Simulation summary

With r2SCAN+D3(BJ), we obtain for O2 Sn1 Zn1 (space group P4mm, #99) (at 0.5 GPa) a density of states N(E) averaged over approximately EF ± 0.4 eV of 0.136 states/eV per atom.
Calculations on Mg1 O2 Zn1 (space group R-3m, #166) (+2.4% uniaxial strain along [0001]) with PBE+D3 yield an atomic volume of 9.8 Å³ per atom.
Calculations on Ga4SbAs3 (space group P-43m) (on the lattice of In4SbAs3) with DFT (PBEsol) yield a longitudinal sound speed in the polycrystalline material of 3.621 km s⁻¹, a speed of sound (shear waves, polycrystal) of 2.477 km s⁻¹ and a Debye temperature from elastic wave velocities of 259.8 K.
Calculations on Al1 Ga1 In3 N5 (space group Cm, #8) with DFT-LDA yield a hole effective mass (harmonic mean over directions) of 0.658 m_e.
Calculations on Se4 Sn1 Zr1 (space group P-4m2, #115) (at 2 GPa) with DFT (PBE) yield a density of states N(E) averaged over approximately EF ± 0.2 eV of 0.202 states/eV per atom.
Calculations on Ba2 Bi1 Mn2 Sb3 (space group I4mm, #107) (+3% biaxial strain in the (001) plane, other dimensions held) with DFT (PBE) yield a largest on-site spin moment of 3.897 Bohr magnetons, an energy relative to the unstrained structure of 14.84 meV atom⁻¹ and a mean in-plane stress σ∥ (positive = tensile) of 2.416 GPa.
With DFT-LDA, we obtain for CsCl-type CsBr (-1.2% biaxial strain in the (110) plane) an atomic volume of 35.5 Å³ per atom.
Calculations on C1 Re2 Si1 Y1 (space group Cmcm, #63) (-2% biaxial strain in the (001) plane) with DFT (PBE) yield an atomic volume of 15.3 Å³ per atom.
With DFT (PBEsol), we obtain for Hg4 S2 Se1 Te1 (space group P3m1, #156) (P3m1 order with 10% unlike pairs) an atomic volume of 28.6 Å³ per atom.
With DFT (PBEsol), we obtain for a nanosheet of Hf1 S2 (+0.75% biaxial strain in its plane) a conduction-band effective mass of 0.42 m_e.
Calculations on Mo2 Se3 Te1 (space group P3m1, #156) (-0.5% biaxial strain in the (0001) plane) with GW (G0W0 from PBE) yield a calculated minimum vertical band gap of 1.533 eV. As measured, Mo2 Se3 Te1 (alloy, P63/mmc) has an optical gap of 1.42 eV (1 layer, photoluminescence peak).
Calculations on AgCuHgI4 (space group P222) (+2.4% biaxial strain in the (100) plane) with PBE0 yield a calculated energy gap of 1.60 eV.